Hf3Ta2Se8Te2 (#156) (P = 2 GPa) was studied in PBE+D3(BJ), where its DOS near EF (about ±0.4 eV) equals 0.389 states/eV per atom.

Within LAK, Ru3NiSi8 (#47) is found to have a DOS near EF (about ±0.4 eV) of 0.352 states/eV per atom.

Within MS2, Pd4Se3S5 (#146) is found to have a DOS near EF (about ±0.4 eV) of 0.584 states/eV per atom.

Within PBEsol, Hf2Zr3TiN6 (#8) (+1.5% equibiaxial strain in (001), other strain components zero) is found to have a DOS near EF (about ±0.4 eV) of 0.361 states/eV per atom, an E_strained − E_unstrained of 9.867 meV atom⁻¹ and an average of the two in-plane principal stresses (tension taken as positive) of 9.238 GPa.

Within LDA, MnB2 (#191) (-1.5% (0001) biaxial strain) is found to have a DOS near EF (about ±0.4 eV) of 0.247 states/eV per atom and a max. atomic spin moment ms of 2.371 Bohr magnetons. When unstrained MnB2 (P6/mmm) is measured, the ordered moment is 2.6 μB (powder, for Mn, neutron diffraction).

Within PBE, TiVCo2Si2 (Pmc21) (-2.4% uniaxial strain along [001]) is found to have a DOS near EF (about ±0.4 eV) of 0.801 states/eV per atom, an E_strained − E_unstrained of 5.487 meV atom⁻¹ and a uniaxial normal stress (compression negative) of -5.705 GPa.

Within LDA (VWN), W3Mo5N8 (#156) is found to have a DOS near EF (about ±0.4 eV) of 0.391 states/eV per atom.

Within PBEsol, LiMn2O4 (Fd-3m) is found to have a DOS near EF (about ±0.4 eV) of 0.321 states/eV per atom, a spin polarization around the Fermi energy of -95.35 % and a max. atomic spin moment ms of 2.114 Bohr magnetons.